- VHf3O8 [Immm, No. 71]: GGA-PBEsol Poisson's ratio (Hill) 0.310, polycrystalline longitudinal elastic wave velocity vl 6.479 km/s, isotropic aggregate VS 3.400 km/s, Debye temperature derived from elastic moduli 497.6 K
- OsTiTe [F-43m, No. 216]: r²SCAN Poisson's ratio (Hill) 0.327, polycrystalline longitudinal elastic wave velocity vl 5.024 km/s, isotropic aggregate VS 2.550 km/s, Debye temperature derived from elastic moduli 317.4 K
- CdCa2H6 [Fm-3m, No. 225]: GGA-PBEsol Poisson's ratio (Hill) 0.221, polycrystalline longitudinal elastic wave velocity vl 5.239 km/s, isotropic aggregate VS 3.135 km/s, Debye temperature derived from elastic moduli 468.4 K
- WZrK2O6 [Fm-3m, No. 225]: GGA-PBEsol Poisson's ratio (Hill) 0.248, polycrystalline longitudinal elastic wave velocity vl 7.534 km/s, isotropic aggregate VS 4.359 km/s, Debye temperature derived from elastic moduli 611.7 K
- Ba2YAsO6 [Fm-3m]: SOGGA Poisson's ratio (Hill) 0.255, polycrystalline longitudinal elastic wave velocity vl 6.456 km/s, isotropic aggregate VS 3.701 km/s, Debye temperature derived from elastic moduli 514.0 K
- Sr3BiO [Pm-3m]: GGA-PBEsol Poisson's ratio (Hill) 0.267, polycrystalline longitudinal elastic wave velocity vl 3.466 km/s, isotropic aggregate VS 1.955 km/s, Debye temperature derived from elastic moduli 216.1 K
- NbW2Ir3 [P4/mmm]: GGA-PBEsol Poisson's ratio (Hill) 0.275, polycrystalline longitudinal elastic wave velocity vl 5.443 km/s, isotropic aggregate VS 3.034 km/s, Debye temperature derived from elastic moduli 407.8 K
- Sr3InO [Pm-3m]: AM05 Poisson's ratio (Hill) 0.322
- TaGaBa2O6 [Fm-3m, No. 225]: GGA-PBEsol Poisson's ratio (Hill) 0.273, polycrystalline longitudinal elastic wave velocity vl 6.035 km/s, isotropic aggregate VS 3.370 km/s, Debye temperature derived from elastic moduli 475.5 K
- LaCuGe2 [R-3m]: GGA-PBEsol Poisson's ratio (Hill) 0.350, polycrystalline longitudinal elastic wave velocity vl 4.221 km/s, isotropic aggregate VS 2.027 km/s, Debye temperature derived from elastic moduli 251.3 K
- PdCaSb2O6 [R3, No. 146]: r²SCAN Poisson's ratio (Hill) 0.315, polycrystalline longitudinal elastic wave velocity vl 3.733 km/s, isotropic aggregate VS 1.939 km/s, Debye temperature derived from elastic moduli 260.5 K
- Rb2NaRhF6 [Fm-3m]: GGA-PBEsol Poisson's ratio (Hill) 0.270, polycrystalline longitudinal elastic wave velocity vl 4.195 km/s, isotropic aggregate VS 2.353 km/s, Debye temperature derived from elastic moduli 315.0 K
- AlNbTi [Imm2, No. 44]: GGA-PBEsol Poisson's ratio (Hill) 0.310, polycrystalline longitudinal elastic wave velocity vl 6.295 km/s, isotropic aggregate VS 3.301 km/s, Debye temperature derived from elastic moduli 431.4 K
- WCaRaBaO6 [F-43m, No. 216]: PBEsol+D3(BJ) Poisson's ratio (Hill) 0.266, polycrystalline longitudinal elastic wave velocity vl 5.395 km/s, isotropic aggregate VS 3.046 km/s, Debye temperature derived from elastic moduli 413.6 K
- NaBaAs [F-43m]: GGA-PBEsol Poisson's ratio (Hill) 0.317, polycrystalline longitudinal elastic wave velocity vl 3.373 km/s, isotropic aggregate VS 1.746 km/s, Debye temperature derived from elastic moduli 179.9 K
- Ru2ZrSi [Fm-3m, No. 225]: r²SCAN Poisson's ratio (Hill) 0.295, polycrystalline longitudinal elastic wave velocity vl 6.544 km/s, isotropic aggregate VS 3.531 km/s, Debye temperature derived from elastic moduli 478.4 K
- Na6OTe2 [Fm-3m, No. 225]: GGA-PBEsol Poisson's ratio (Hill) 0.264, polycrystalline longitudinal elastic wave velocity vl 3.371 km/s, isotropic aggregate VS 1.909 km/s, Debye temperature derived from elastic moduli 217.6 K
- ordered Hf0.5Zr0.5Cu2 [F-43m, No. 216]: GGA-PBEsol Poisson's ratio (Hill) 0.362, polycrystalline longitudinal elastic wave velocity vl 4.528 km/s, isotropic aggregate VS 2.106 km/s, Debye temperature derived from elastic moduli 290.2 K
- ordered TiSi0.5Ge0.5 [Amm2, No. 38]: GGA-PBEsol Poisson's ratio (Hill) 0.255, polycrystalline longitudinal elastic wave velocity vl 6.936 km/s, isotropic aggregate VS 3.977 km/s, Debye temperature derived from elastic moduli 532.8 K
- AlCuHf2 [Pmmm, No. 47]: GGA-PBEsol Poisson's ratio (Hill) 0.324, polycrystalline longitudinal elastic wave velocity vl 4.191 km/s, isotropic aggregate VS 2.140 km/s, Debye temperature derived from elastic moduli 276.4 K
- SrNaSb [F-43m, No. 216]: GGA-PBEsol Poisson's ratio (Hill) 0.275, polycrystalline longitudinal elastic wave velocity vl 3.536 km/s, isotropic aggregate VS 1.970 km/s, Debye temperature derived from elastic moduli 197.5 K
- Ra2ZnTeO6 [Fm-3m]: LDA Poisson's ratio (Hill) 0.340
- K2YRuO6 [Fm-3m]: r²SCAN Poisson's ratio (Hill) 0.267, polycrystalline longitudinal elastic wave velocity vl 7.226 km/s, isotropic aggregate VS 4.072 km/s, Debye temperature derived from elastic moduli 561.1 K
- MgLaAuGa [F-43m]: HSE Poisson's ratio (Hill) 0.370, polycrystalline longitudinal elastic wave velocity vl 3.416 km/s, isotropic aggregate VS 1.552 km/s, Debye temperature derived from elastic moduli 183.6 K
- ScAlF6 [Fm-3m]: GGA-PBEsol Poisson's ratio (Hill) 0.286, polycrystalline longitudinal elastic wave velocity vl 8.131 km/s, isotropic aggregate VS 4.450 km/s, Debye temperature derived from elastic moduli 614.6 K
- PdCs2H6 [Fm-3m, No. 225]: GGA-PBEsol Poisson's ratio (Hill) 0.318, polycrystalline longitudinal elastic wave velocity vl 2.401 km/s, isotropic aggregate VS 1.240 km/s, Debye temperature derived from elastic moduli 153.7 K
- Al4TiY [F-43m, No. 216]: HISS Poisson's ratio (Hill) 0.204, polycrystalline longitudinal elastic wave velocity vl 7.358 km/s, isotropic aggregate VS 4.486 km/s, Debye temperature derived from elastic moduli 563.9 K
- ZrBa2GeO6 [Fm-3m, No. 225]: r²SCAN Poisson's ratio (Hill) 0.246, polycrystalline longitudinal elastic wave velocity vl 6.891 km/s, isotropic aggregate VS 4.002 km/s, Debye temperature derived from elastic moduli 558.7 K
- rock-salt gallium nitride: r²SCAN Poisson's ratio (Hill) 0.226, polycrystalline longitudinal elastic wave velocity vl 7.939 km/s, isotropic aggregate VS 4.723 km/s, Debye temperature derived from elastic moduli 737.0 K; vs experimental value: GaN (P63mc): Poisson's ratio = 0.255 (isotropic average of measured elastic constants), longitudinal speed of sound = 7.8 km/s (from the single-crystal elastic constants), transverse speed of sound = 4.444 km/s (single crystal, average of measured single-crystal elastic constants), Debye temperature = 608 K
- CrV2S6 [P-31m, No. 162]: rVV10 Poisson's ratio (Hill) 0.251
- SnNi2O4 [Fd-3m, No. 227]: MACE-MPA-0 (machine-learned potential) (remark: not the ground state) Poisson's ratio (Hill) 0.359, polycrystalline longitudinal elastic wave velocity vl 6.254 km/s, isotropic aggregate VS 2.934 km/s, Debye temperature derived from elastic moduli 436.9 K
- Rh6Zr2B [Fm-3m, No. 225]: HSE Poisson's ratio (Hill) 0.298, polycrystalline longitudinal elastic wave velocity vl 6.120 km/s, isotropic aggregate VS 3.283 km/s, Debye temperature derived from elastic moduli 451.8 K